- 3C-SiC (space group F-43m), (110) surface, 10.9 Å film, hydrogen-capped: PBEsol calculated band gap Eg 1.69 eV [observed: bulk SiC (3C, F-43m): band gap = 2.3 eV (indirect)]
- indium gallium oxide InGaO3 (space group R-3), (0001) face, 14.1 Å film: HSE06@PBE calculated band gap Eg 3.30 eV [observed: bulk InGaO3 (β-Ga2O3 type, C2/m): band gap = 3.3 eV (approximate)]
- GaAlO3, (100) film, about 12 Å thick (on the ordered crystal's own axes), with Sc for the outermost Al: PBEsol calculated band gap Eg 3.44 eV
- rock salt silver(I) bromide (space group Fm-3m): PBE0@PBE calculated band gap Eg 2.67 eV [observed: band gap = 2.5 eV (powder, UV-vis diffuse reflectance)]
- Ti3Nb3Bi2 intermetallic (space group R32), (10-10) face, 8.7 Å film: r2SCAN calculated band gap Eg 0.00 eV
- AlBN2 (space group P3m1): HSE06@PBE calculated band gap Eg 5.54 eV
- W2S3Se (space group Cm): PBE+D3(BJ) calculated band gap Eg 0.87 eV
- GaAl2P2As (space group Imm2), (010) face, 5.9 Å film: LDA calculated band gap Eg 0.37 eV
- SrZnNF (space group P4/nmm), (100) face, 7.3 Å film: HSE06@PBE calculated band gap Eg 2.10 eV
- lead tin telluride PbSnTe2 (space group R-3m), (11-20) face, 9.0 Å film: HSE06 calculated band gap Eg 1.06 eV
- hafnium mononitride (space group P6_3mc), (11-20) face, 8.6 Å film: PBE calculated band gap Eg 0.00 eV [observed: bulk HfN (Fm-3m): band gap = 0 eV (a metal, no gap)]
- gallium aluminum nitride Ga4AlN5 (space group I-4), (100) face, 7.1 Å film: PBEsol (remark: doubtful: the gap is so narrow that the bands may be crossed or inverted) calculated band gap Eg 0.08 eV [observed: Al0.2Ga0.8N (alloy, wurtzite, P63mc): band gap = 3.88 eV (film, 295 K, optical transmission)]
- gallium antimonide-I, (110) face, 4.3 Å film: WC calculated band gap Eg 0.95 eV [observed: bulk GaSb (F-43m): band gap = 0.67 eV (direct)]
- GST124 (space group R3m): HSE06 calculated band gap Eg 0.37 eV
- Hg5S2Se2Te (space group Imm2), (100) face, 4.3 Å film: PBE calculated band gap Eg 0.92 eV
- wurtzite indium(III) phosphide: PBE calculated band gap Eg 0.91 eV [observed: InP (P63mc): band gap = 1.42 eV (nanostructure, 300 K, photoluminescence)]
- hexagonal germanium oxide: HSE06@PBE calculated band gap Eg 5.04 eV [observed: band gap = 6.6 eV (hexagonal, quartz type)]
- WCoIr intermetallic (space group Imma): rVV10 calculated band gap Eg 0.00 eV
- 3R-MoS2 (space group R3m): rSCAN calculated band gap Eg 0.86 eV
- potassium yttrium tetrafluoride (space group R-3m), (11-20) face, 8.1 Å film: PBE0 calculated band gap Eg 8.98 eV
- MnBi2S2Te2 (space group R3m): rev-vdW-DF2 calculated band gap Eg 0.64 eV
- HfWO4 (space group P-1): LDA calculated band gap Eg 0.00 eV
- In6TeSSe4 (space group Cm): HSE06@PBE calculated band gap Eg 1.19 eV
- indium sulphide (space group R-3m), sheet, 2 layers: HSE06 calculated band gap Eg 1.76 eV [observed: bulk In2S3 (β, I41/amd): band gap = 2.0 eV]